AlOCl (Pmmn): theory against experiment

Density. In the lab it is 2.6 g/cm³ (powder, X-ray density, X-ray diffraction). Calculations give 2.93 g/cm³ with r2SCAN+D4, 2.9 g/cm³ with optB86b-vdW, 2.93 g/cm³ with vdW-DF3-opt2, 3 g/cm³ with HSE06+D3, 2.909 g/cm³ with rev-vdW-DF2, 2.83 g/cm³ with r²SCAN, 2.908 g/cm³ with PBE+D3(BJ), 2.6 g/cm³ with HSE, 2.88 g/cm³ with SCAN, 2.52 g/cm³ with GGA-PBE, 2.95 g/cm³ with r2SCAN+rVV10, 2.86 g/cm³ with vdW-DF-cx and 2.968 g/cm³ with r2SCAN+D3(BJ).

Formation energy. In the lab it is -794.8 kJ/mol, or -2.746 eV/atom (formation enthalpy, powder, 298 K, solution calorimetry). Calculations give -2.354 eV/atom with GGA-PBE, -2.494 eV/atom with HSE, -2.566 eV/atom with HSE06+D3, -2.439 eV/atom with GGA-PBEsol, -2.674 eV/atom with SCAN, -2.507 eV/atom with PBE0, -2.584 eV/atom with vdW-DF3-opt2, -2.436 eV/atom with PBE+D3, -2.638 eV/atom with PET-OMATPES (a learned potential that was trained on r2SCAN), at its own relaxed structure and not DFT's, -2.571 eV/atom with HSEsol, -2.625 eV/atom with PET-MAD (a learned potential that was trained on r2SCAN), at its own relaxed structure and not DFT's, -2.686 eV/atom with LDA, -2.676 eV/atom with r2SCAN+D4 and -2.631 eV/atom with r²SCAN.

Volume. Experiment gives 16.71 Å³/atom (diffraction). Calculations give 14.93 Å³/atom with rev-vdW-DF2, 14.84 Å³/atom with vdW-DF3-opt2, 16.73 Å³/atom with HSE, 15.49 Å³/atom with MACE-MPA-0+D3(BJ) (machine-learned potential), 14.73 Å³/atom with r2SCAN+D3, 15.3 Å³/atom with r2SCANh, 14.34 Å³/atom with PET-OMAD-S+D3(BJ) (machine-learned potential), 17.23 Å³/atom with GGA-PBE, 14.83 Å³/atom with r2SCAN+D4, 16.72 Å³/atom with PBE0, 15.17 Å³/atom with PET-OMATPES (a learned potential that was trained on r2SCAN), at its own relaxed structure and not DFT's, 14.4 Å³/atom with HSE06+D3(BJ), 14.17 Å³/atom with LDA and 15.88 Å³/atom with GGA-PBEsol.